At the HSE level, BiSb (R3m) (remark: without spin-orbit coupling) shows a computed band gap of 0.05 eV.
According to r2SCAN0, monoclinic LiYO2 has a computed band gap of 6.91 eV.
According to HSE, RbAg2AsS4 (I222) has a computed band gap of 1.98 eV.
At the HSE level, Ag2ZnGeTe4 (I-4) shows a computed band gap of 0.92 eV.
According to DD-r2SCANH with spin-orbit coupling, BiSb3S6 (Pmn21) has a computed band gap of 1.54 eV.
According to HSE, α-GeSe (Pnma) has a computed band gap of 1.36 eV. In the lab, GeSe (Pnma) shows a band gap of 1.08 eV (indirect).
According to G0W0 with spin-orbit coupling, matlockite-type bismuth oxide bromide has a computed band gap of 3.18 eV. Measurements on BiOBr (P4/nmm) find an optical gap of 2.84 eV (Tauc plot).
At the r2SCANh level, Ca2Ge2As3P (C2) shows a computed band gap of 1.31 eV.
According to r2SCAN+rVV10, CsZn4As3 (P4/mmm) has a computed band gap of 0.18 eV.
According to HSE, sillenite Bi12GeO20 has a computed band gap of 3.62 eV. As measured, it has a band gap of 3.2 eV (single crystal).
At the HSE level, Cd2ZnSe3 (Imm2) shows a computed band gap of 1.65 eV. In experiments on Cd2ZnSe3 (alloy, P63mc), the band gap is 1.99 eV (295 K, photoluminescence).
At the r²SCAN level, M'-lutetium tantalate (P2/c) shows a computed band gap of 4.60 eV.